{"formula": "orthorhombic PdS2", "sg": "Pbca", "case": "+1% biaxial strain in the (001) plane", "xc": "PBE+D3(BJ)", "cell volume per atom [A^3/atom]": 18.1, "experiment": "unstrained PdS2 (Pbca): volume = 18.99 Å³/atom (diffraction)"}
{"formula": "Cd6TeS3Se2", "sg": "Cm", "case": "-0.5% biaxial strain in the (001) plane", "xc": "r²SCAN", "conduction-band effective mass [m0]": 0.12}
{"formula": "Ta6PtAl", "sg": "P-4m2", "xc": "PET-OMat-S (machine-learned potential)", "bulk modulus B0 [GPa]": 190}
{"formula": "InAlN2", "sg": "P3m1", "xc": "SCAN", "remark": "doubtful: it includes the strain energy of another functional's geometry", "E_form [eV per atom]": -0.73}
{"formula": "monoclinic Au2Ni3Sb2", "sg": "Cm", "xc": "WC", "DOS within ~0.2 eV of EF [states/eV per atom]": 0.583}
{"formula": "tetragonal TiTaRu2", "sg": "P4/mmm", "xc": "GGA-PBEsol", "DOS within ~0.2 eV of EF [states/eV per atom]": 0.773, "average Fermi velocity [10⁵ m/s]": 3.463, "ħω_p (directional average) [eV]": 4.802, "in-plane Drude plasma frequency [eV]": 4.718, "intraband plasma frequency ωp (E ∥ c) [eV]": 4.966, "ρ × λ (directional average) [10⁻¹⁶ Ω m²]": 9.395}
{"formula": "trigonal InGaNAs", "sg": "P3m1", "xc": "PET-MAD-S 1.6 (machine-learned potential)", "bulk modulus B0 [GPa]": 78}
{"formula": "NiAsO3", "sg": "R3c", "xc": "GGA-PBEsol", "remark": "not the ground state", "magnetization M [μB/atom]": 0.35}
{"formula": "monoclinic ordered Hf0.75Zr0.25Se1.25Te0.75", "sg": "Pm", "xc": "PBE+D3(BJ)", "smallest first-neighbour distance of hafnium [Å]": 2.651, "d_max from Hf to its first coordination shell [Å]": 2.883}
{"formula": "hexagonal MnFeGe", "sg": "P6_3/mmc", "xc": "MACE-MPA-0 (machine-learned potential)", "E_form [eV per atom]": -0.10}
{"formula": "rutile SnO2", "sg": "P4_2/mnm", "case": "+2.4% shear strain between [100] and [001]", "xc": "AM05", "remark": "without LO-TO splitting", "maximum zone-center phonon frequency (no LO-TO splitting) [1/cm]": 718, "experiment": "unstrained SnO2 (P42/mnm): highest zone-centre phonon = 781 cm⁻¹ (Raman)"}
{"formula": "rhombohedral BaTiO3", "case": "+1% biaxial strain in the (0001) plane", "xc": "GGA-PBE", "lattice parameter a [Å]": 5.806, "unit cell dimension c [Å]": 7.081, "mass per unit volume [g/cm³]": 5.620, "mean distance to the closest neighbouring atom [Å]": 2.056, "smallest first-neighbour distance of titanium [Å]": 1.870, "d_max from Ti to its first coordination shell [Å]": 1.870, "experiment": "unstrained BaTiO3 (R3m): a = 5.654, c = 6.954 Å (diffraction); unstrained BaTiO3 (tetragonal perovskite, P4mm): density = 6.016 g/cm³ (ceramic, X-ray (theoretical) density from measured unit cell volume, X-ray diffraction)"}